{"compound": "AlGeTe", "space_group": "R-3m", "method": "HSE06+D3", "a-axis lattice thermal conductivity at 300 K (BTE, HSE06) [W/m-K]": 25.22, "lattice thermal conductivity along the b axis at 300 K from the Boltzmann transport equation with HSE06 [W/m-K]": 25.22, "κ_L along c at 300 K (HSE06, phonon BTE) [W/m-K]": 3.44, "4-phonon scattering normalised by total scattering for heat-transporting modes at 300 K (phonon Boltzmann equation, HSE06 hybrid DFT) [%]": 10.2, "largest principal value of the lattice thermal conductivity tensor at 300 K (HSE06, phonon BTE) [W/m-K]": 25.22, "mean free path above which phonons carry half of the heat at 300 K (Boltzmann transport, HSE06) [nm]": 85.3}
{"compound": "CdP2", "space_group": "Pna21", "method": "hybrid DFT (HSE06)", "largest principal value of the lattice thermal conductivity tensor at 300 K (HSE06, phonon BTE) [W/m-K]": 11.11}
{"compound": "double perovskite Ba2CaTeO6", "method": "r2SCANh", "calculated minimum direct band gap [eV]": 5.22, "calculated SOC-corrected band gap [eV]": 5.22, "volumetric mass density [g/cc]": 6.06, "decomposition energy (negative if stable) [meV/atom]": -95, "experimental value": "density = 6.04 g/cm³ (perovskite-type, X-ray density)"}
{"compound": "Nb5Bi", "space_group": "Cmmm", "system": "(130) surface", "method": "DFT (r2SCAN)", "E_surf [J m-2]": 1.8}
{"compound": "rock salt TaC", "method": "linear response in r2SCAN", "electron-phonon interaction constant λ": 0.96, "experimental value": "electron–phonon coupling constant = 0.65 (rock salt, powder, by McMillan's formula, specific heat and Tc with McMillan formula)"}
{"compound": "CrTi3Te6", "space_group": "R-3", "method": "DFT (r2SCAN)", "mean interband contribution to Im ε between 800 and 2500 nm": 17.8, "average C_abs/V of a small sphere in water (λ = 700–1350 nm) [μm² per μm³]": 6.2, "average C_abs/V of a small sphere in water (λ = 400–700 nm) [μm² per μm³]": 15.0}
{"compound": "Mn3Cu13", "space_group": "Im-3m", "method": "DFT (r2SCAN)", "shear modulus [GPa]": 51, "Young's modulus [GPa]": 137}
{"compound": "Ba4Mo3O10", "space_group": "No. 139", "method": "r2SCAN+U, with PBEsol+U's ε∞", "static ε_r": 22}
{"compound": "ThTc2Al10(100) slab", "space_group": "No. 63", "method": "DFT (r2SCAN)", "E_surf [J m-2]": 1.5}
{"compound": "CuGeAsS", "space_group": "No. 160", "system": "temperature: 300", "method": "hybrid DFT (HSE06)", "κ_L along c at 300 K (HSE06, phonon BTE) [W/m-K]": 9.43}
{"compound": "BaSrZrNbO6", "space_group": "F-43m", "method": "hybrid DFT (HSE06)", "volume per atom [Å3/atom]": 14}
{"compound": "Ba4InTaO8", "space_group": "No. 65", "method": "hybrid DFT (HSE06)", "calculated minimum direct band gap [eV]": 4.99}
{"compound": "Ba2HfO4", "space_group": "No. 139", "method": "r2SCANh", "calculated minimum direct band gap [eV]": 4.82, "volumetric mass density [g/cc]": 7.37, "decomposition energy (negative if stable) [meV/atom]": -10}
{"compound": "ScInS3", "space_group": "R3m", "method": "vdW-DF-cx", "formation energy per atom [eV atom⁻¹]": -1.3}
{"compound": "Cu4Au3Al", "space_group": "P4/mmm", "method": "r2SCAN, from the Fermi surface", "average plasma frequency ω_p [eV]": 7.75}
{"compound": "SmNbB4", "space_group": "P6/mmm", "method": "DFT (PBEsol)", "minimum eigenvalue of the electron-phonon resistivity tensor ρ_e-ph at 300 K [micro-ohm cm]": 6.46, "electrical resistivity anisotropy ratio (max/min)": 1.99, "Ziman resistivity ρ_e-ph at T = 77 K [micro-ohm cm]": 0.57, "temperature coefficient of the phonon-limited resistivity at 300 K [% per K]": 0.493, "Drude transport lifetime τ_tr at T = 300 K [fs]": 34.1, "ħω_p (PBEsol) [eV]": 4.30}
{"compound": "YNi4Cu8(112) slab", "space_group": "No. 139", "system": "spin polarization neglected", "method": "DFT (r2SCAN)", "E_surf [J m-2]": 1.9}
{"compound": "inverse Heusler Fe2CoSi", "space_group": "No. 216", "method": "DFT (r2SCAN)", "volumetric mass density [g/cc]": 7.67, "decomposition energy (negative if stable) [meV/atom]": 13, "cohesive energy [eV atom⁻¹]": 4.99, "DOS at E_F [per eV per atom]": 0.55}
{"compound": "AgIn5Se8(001) slab", "space_group": "No. 111", "method": "r2SCAN+rVV10", "E_surf [J m-2]": 0.3}
{"compound": "NaAuGe3", "space_group": "No. 107", "method": "DFT (r2SCAN)", "formation energy per atom [eV atom⁻¹]": -0.1}
{"compound": "NiRhGe4", "space_group": "No. 123", "system": "start: r²SCAN", "method": "G0W0 from r2SCAN", "G0W0 quasiparticle weight at the Fermi level (r2SCAN starting point)": 0.73, "Fermi-level band narrowing in r2SCAN-based single-shot GW [%]": -1, "occupied band width W_occ (G0W0 starting from r²SCAN) [eV]": 13.39}
{"compound": "Ti2Ge3Si", "space_group": "No. 20", "method": "DFT (r2SCAN)", "ρ_ph(300 K) along the best-conducting direction (r2SCAN, SOC-corrected where applicable) [micro-ohm cm]": 12.84}
{"compound": "Ag2TiO3", "space_group": "No. 15", "method": "DFT (r2SCAN)", "volume per atom [Å3/atom]": 13, "experimental value": "volume = 13.18 Å³/atom (diffraction)"}
{"compound": "CsNaCd2", "space_group": "No. 160", "method": "DFT (r2SCAN)", "ρ_ph(300 K) along the best-conducting direction (r2SCAN, SOC-corrected where applicable) [micro-ohm cm]": 27.24}
{"compound": "Sr4GaSn3", "space_group": "No. 25", "method": "DFT (r2SCAN)", "magnetic moment per atom [μ_B/atom]": 0.0}
{"compound": "LaNiSi2", "space_group": "Cmcm", "system": "(110) surface, no spin", "method": "DFT (r2SCAN)", "work function φ [eV]": 2.7}
{"compound": "Mn5Co6Ga", "space_group": "No. 65", "method": "DFT (r2SCAN)", "magnetic moment per atom [μ_B/atom]": 1.7}
{"compound": "YAgF4", "space_group": "P4/mmm", "method": "PBE0", "static ε_r": 9}
{"compound": "Y3AlS6", "space_group": "No. 36", "method": "Boltzmann equation in r2SCAN+rVV10", "relative coherence contribution to the lattice thermal conductivity at 300 K (BTE, r2SCAN) [%]": 6.27, "r2SCAN Boltzmann-transport lattice thermal conductivity anisotropy (highest/lowest direction) at 300 K": 1.46, "lattice thermal conductivity along the least conductive direction at 300 K (BTE, r2SCAN) [W/m-K]": 2.97, "mean fractional phonon linewidth at T = 300 K from r²SCAN Boltzmann transport calculations [%]": 1.38, "direction-averaged lattice contribution to the thermal conductivity at 300 K from Boltzmann transport theory at the r2SCAN level [W/m-K]": 3.80}
{"compound": "TiVO4", "space_group": "No. 20", "method": "PBE0", "calculated band gap [eV]": 3.0}
{"compound": "MoI3(21-30) slab", "space_group": "No. 193", "method": "r2SCAN+U+rVV10", "remark": "perhaps lowered by a distortion", "E_surf [J m-2]": 0.1}
{"compound": "orthorhombic perovskite YInO3", "method": "the Bethe-Salpeter equation for an X-ray absorption spectrum (on r2SCAN's bands)", "remark": "at one of O's 2 sites", "X-ray absorption cross section at the first maximum of the oxygen K edge from the Bethe–Salpeter equation [Mb]": 2.08}